DFT results

Crystal & Symmetry & Theory & Remark & Result & observed \\
\hline
YTh₃O₈ & C2/m, #12 & r²SCAN & - & calculated minimum direct energy gap 0.98 eV; calculated band gap including spin-orbit coupling 0.77 eV & - \\
Rb₂CeCl₄F₂ & C2/m, #12 & HSE & - & calculated minimum direct energy gap 3.26 eV; calculated band gap including spin-orbit coupling 3.19 eV & - \\
Na₃Tm₂ScSe₆ & C2/m, #12 & HSE & 4f levels left out & calculated minimum direct energy gap 3.11 eV & - \\
Na₂TlBiSe₄ & P2/m, #10 & HSE & - & calculated minimum direct energy gap 0.87 eV; calculated band gap including spin-orbit coupling 0.38 eV; calculated lowest direct bandgap including spin-orbit interaction 0.80 eV & - \\
Cs₂GeSe₂S & C2/m, #12 & HSE & - & calculated minimum direct energy gap 3.15 eV; calculated band gap including spin-orbit coupling 3.07 eV & - \\
AuU(PO4)2 & C2/m & HSE & - & calculated minimum direct energy gap 2.53 eV & - \\
SrSc₂O₄ & Fd3̄m, #227 & HSE & - & calculated minimum direct energy gap 5.73 eV; calculated band gap including spin-orbit coupling 5.31 eV & - \\
Ca₂GeP₂ & P2₁/c, #14 & HSE & - & calculated minimum direct energy gap 1.18 eV; calculated band gap including spin-orbit coupling 0.97 eV & - \\
NiP₃O₉ & Pbcm, #57 & HSE & - & calculated minimum direct energy gap 2.47 eV & - \\
Ag₅AuF₆ & C2/m, #12 & HSE & - & calculated minimum direct energy gap 2.15 eV; calculated band gap including spin-orbit coupling 1.76 eV; calculated lowest direct bandgap including spin-orbit interaction 2.15 eV & - \\
KSr₂PuCl₈ & P2/m, #10 & HSE & - & calculated minimum direct energy gap 3.70 eV & - \\
Cs₂Tl₄O₇ & P3̄1m, #162 & r²SCAN & - & calculated minimum direct energy gap 0.43 eV; calculated band gap including spin-orbit coupling 0.34 eV & - \\
FrGd₂F₇ & Cmmm, #65 & HSE & - & calculated minimum direct energy gap 8.40 eV; calculated band gap including spin-orbit coupling 8.07 eV & - \\
(NH₄)₂V(NH₃)Cl₅ & Pnma, #62 & HSE & - & calculated minimum direct energy gap 2.99 eV & - \\
AcPdTaO₆ & P3̄1c, #163 & HSE & - & calculated minimum direct energy gap 3.50 eV; calculated band gap including spin-orbit coupling 3.42 eV; calculated lowest direct bandgap including spin-orbit interaction 3.44 eV & - \\
GeRuSe & Pmn2₁, #31 & HSE & - & calculated minimum direct energy gap 1.49 eV; calculated band gap including spin-orbit coupling 1.10 eV & - \\
CuAu-ordered CuInTe2 & P-4m2 & HSE & - & calculated minimum direct energy gap 0.87 eV; calculated band gap including spin-orbit coupling 0.63 eV; calculated lowest direct bandgap including spin-orbit interaction 0.63 eV & CuInTe2 (I-42d): band gap = 0.95 eV; CuInTe2 (chalcopyrite, I-42d): band gap = 0.95 eV (298 K) \\
MnH₂P₄O₁₂ & P2₁/c, #14 & r2SCAN+U & - & calculated minimum direct energy gap 4.77 eV & - \\
BaLaInO₄ & P2₁/c, #14 & r²SCAN & - & calculated minimum direct energy gap 3.48 eV & - \\
AgCuO₂ & I4₁22, #98 & HSE & - & calculated minimum direct energy gap 1.73 eV & - \\
CsHSO4 & P21/m & r²SCAN & - & calculated minimum direct energy gap 6.49 eV & - \\
LiMnO4·3H2O & P63mc & HSE & - & calculated minimum direct energy gap 3.46 eV; calculated band gap including spin-orbit coupling 3.45 eV & - \\
Ca₂Rh₃O₈ & C2/m, #12 & HSE & - & calculated minimum direct energy gap 1.58 eV & - \\
Ag₂MnSnS₄ & I4̄, #82 & HSE & - & calculated minimum direct energy gap 1.80 eV; calculated band gap including spin-orbit coupling 1.79 eV & Ag2MnSnS4 (monoclinic): band gap = 2.0 eV \\
SOF2 & P21/c & HSE & - & calculated minimum direct energy gap 6.95 eV; calculated band gap including spin-orbit coupling 6.91 eV & - \\
Sn₂(PO₄)Cl & Ama2, #40 & HSE & - & calculated minimum direct energy gap 3.54 eV; calculated band gap including spin-orbit coupling 3.48 eV; calculated lowest direct bandgap including spin-orbit interaction 3.51 eV & - \\
RbNa2CeCl6 & R3 & HSE & - & calculated minimum direct energy gap 4.87 eV & - \\
Ac₂H₄Se & R3̄m, #166 & HSE & - & calculated minimum direct energy gap 3.55 eV; calculated band gap including spin-orbit coupling 3.55 eV; calculated lowest direct bandgap including spin-orbit interaction 3.55 eV & - \\
CuInGeSe₄ & I4̄, #82 & HSE & - & calculated minimum direct energy gap 1.74 eV; calculated band gap including spin-orbit coupling 1.68 eV & CuInGeSe4 (tetragonal): band gap = 1.3 eV \\
AuF2 & Cmce & HSE & - & calculated minimum direct energy gap 2.49 eV; calculated band gap including spin-orbit coupling 2.10 eV & - \\
LiSrPuCl₆ & P3̄1c, #163 & HSE & - & calculated minimum direct energy gap 3.68 eV & - \\
K₃Tl(SO₄)₂ & P3̄m1, #164 & HSE & - & calculated minimum direct energy gap 5.42 eV; calculated band gap including spin-orbit coupling 5.07 eV; calculated lowest direct bandgap including spin-orbit interaction 5.18 eV & - \\